Simulation summary

compound & symmetry & system & functional & remark & result & measured \\
\hline
Pb3SnTi2O9 & Pm & - & DFT-LDA & doubtful & electron effective mass 2.48 m_e & - \\
Al & Fm-3m, cubic & shear strain of +2.25% between the [001] and [110] directions & AM05 & - & density of states within about 0.2 eV of the Fermi level 0.381 states/eV per atom; mean Fermi velocity 14.70 10⁵ m/s & - \\
CClN & I4mm, tetragonal & under 4.5 GPa pressure & r²SCAN+D3(BJ) & - & volume 17.5 Å³/atom & CClN (Pmmn) at ambient pressure: volume 21.63 Å³/atom (diffraction) \\
Au2Ta5V & P-4m2, tetragonal & - & r2SCAN meta-GGA & - & formation energy -0.07 eV/atom & - \\